Calculated properties

r²SCAN predicts that Al10DyFe2 (space group Cmcm, no. 63) has an E_form of -0.31 eV per atom.
r²SCAN gives ThCr2Si2-type Ir2Si2Y an E_form of -1.18 eV per atom.
Measurements on Bi2O6W (Pca21) find a formation enthalpy of -1441 kJ/mol (oxide-melt solution calorimetry). r²SCAN+U gives Bi2O6W (space group Aea2, no. 41) an E_form of -1.84 eV per atom.
In the lab, Br2Sr (P4/n) shows a formation enthalpy of -717.6 kJ/mol, or -2.479 eV/atom (298 K). r²SCAN gives Br2Sr (space group Pnma, no. 62) an E_form of -2.42 eV per atom.